First-principles data

TaPd in P4/nmm / PBEsol+SOC / V/N: 16 Å³ per atom
TaPd$_{2}$Ni in P4/mmm, -3.6% (001) biaxial strain / HSE / V/N: 14 Å³ per atom
InAl$_{5}$As$_{3}$Sb$_{3}$ in P3m1, -0.5% (11$\bar{2}$0) biaxial strain / LDA / V/N: 26 Å³ per atom
hexagonal InGaO3 in P63/mmc / vdW-DF3-opt2 / V/N: 12 Å³ per atom [experimental value: volume 11.42 Å³/atom (diffraction)]
Mg$_{5}$SSe$_{4}$ in Immm, 4 GPa / r²SCAN-L / V/N: 19 Å³ per atom
Cd2HgZnSe4 in Amm2 / LDA / V/N: 26 Å³ per atom
Mg$_{2}$SeTe in P3m1, 6 GPa / revPBE0 / V/N: 27 Å³ per atom
NiCuAl$_{2}$ in P4/mmm / PET-OMat-S (machine-learned potential) / V/N: 13 Å³ per atom